Computed values

TiAlGa2O6 (space group R3) | RPBE | net magnetic moment: 0.10 μB/atom
WSSe (space group P-3m1) | r2SCAN+rVV10 | computed band gap: 0.82 eV; vs experiment: WSSe (P3m1): optical gap = 1.84 eV (film, 1 layer, photoluminescence band centre)
tetragonal Be₂SeS (space group P-4m2, no. 115) | PET-OMAD-S (machine-learned potential) | volume: 15.5 Å³/atom
K4SnI6 (space group Pbam) | PET-OMat-S+D3(BJ) (machine-learned potential) | bulk modulus: 13 GPa
monoclinic AlY₂Si₂ (space group C2/m, no. 12), silicon-site arsenic, 1 out of 14 | GGA-PBEsol | density of states within about 0.4 eV of the Fermi level: 0.402 states/eV per atom
trigonal CdH₂O₂ (space group P-3m1, no. 164), cadmium-site antimony, 1 out of 9 | rSCAN (remark: doubtful: it includes the strain energy of another functional's geometry) | substitution energy: 2.21 eV
monoclinic SnTiSSe₃ (space group Pm, no. 6), nanosheet, thickness 1 layer | PBE+D3(BJ) | density of states within about 0.2 eV of the Fermi level: 0.201 states/eV per atom
Co4Pt2Ni (space group C2/m) | MACE-MPA-0 (machine-learned potential) | formation energy: -0.01 eV/atom
Hf2ZrW3N6 (space group P-6) | GGA-PBEsol | lattice constant a: 5.230 Å | lattice constant c: 5.825 Å
TiBiRu2O6 (space group R3) | WC (remark: doubtful) | density of states within about 0.4 eV of the Fermi level: 0.417 states/eV per atom | spin polarisation near the Fermi level: -38.90 %
β-BiKS₂(10-10) slab, 10.8 Å thick layer | r2SCAN+SOC (remark: doubtful: it includes the strain energy of another functional's geometry) | surface energy: 0.55 J/m2
trigonal ZnCdMg₂O₄ (space group P3m1, no. 156) | MACE-MPA-0+D3(BJ) (machine-learned potential) | shear modulus (Hill average): 30.50 GPa | Young's modulus (Hill average): 84.08 GPa | elastic constant C11: 158.2 GPa | elastic constant C12: 90.83 GPa | elastic constant C13: 91.92 GPa | elastic constant C33: 172.9 GPa
hexagonal Al₂SSe (space group P-6m2, no. 187) | LDA | mean electron effective mass: 0.49 m_e
TaSi2 (space group Fddd), Zr substituting for Ta, 6.25% Zr | r²SCAN | density of states within about 0.4 eV of the Fermi level: 0.252 states/eV per atom
triclinic GaIn₂Se₃ (space group P1, no. 1), gallium-site germanium (site 2 of 2), 1 out of 6 | r2SCAN+D3(BJ) | substitution energy: 1.83 eV
hcp Cu(11-20) slab, 3.8 Å thick layer | EAM (force field) | surface energy: 2.17 J/m2; vs experiment: Cu (Fm-3m): mean surface energy = 1.75 J/m² (in ultra high vacuum or helium)
orthorhombic SiC (space group Iba2, no. 45) | PET-OMat-S (machine-learned potential) | volume: 10.1 Å³/atom; vs experiment: SiC (R3m): volume = 10.36 Å³/atom (diffraction)
ScGeBiTe₄, neutral antisite germanium on the tellurium sublattice (next to 3 Bi and 3 Ge) in a sheet, 28-atom host supercell | r²SCAN (remark: doubtful) | work function: 6.10 eV
monoclinic Ge₂SnSi₃N₈ (space group Pm, no. 6) | GGA-PBEsol | mean electron effective mass: 0.37 m_e
CaFe2P2 (space group I4/mmm), (101) surface, 3.6 Å film | GGA-PBE (remark: doubtful) | density of states within about 0.2 eV of the Fermi level: 1.116 states/eV per atom
InSb, thin (110)-oriented layer, approximately 9 Å thick, with P on the outermost Sb sites | GGA-PBE | ionization energy: 4.87 eV
phi-AgIn2 (space group I4/mcm), (101) surface, 10.8 Å film | PET-MAD-S 1.6 (machine-learned potential) | surface energy: 0.56 J/m2
MnP-type PdSi(010) slab (space group Pnma, no. 62), 10.4 Å thick layer | GGA-PBEsol | mean distance to the nearest neighbour: 2.391 Å | distance between the film's outermost nuclei: 8.416 Å | shortest distance between two atoms: 2.346 Å
orthorhombic CuRuBC (space group Amm2, no. 38) | r²SCAN | density of states within about 0.2 eV of the Fermi level: 0.410 states/eV per atom | mean Fermi velocity: 3.748 10⁵ m/s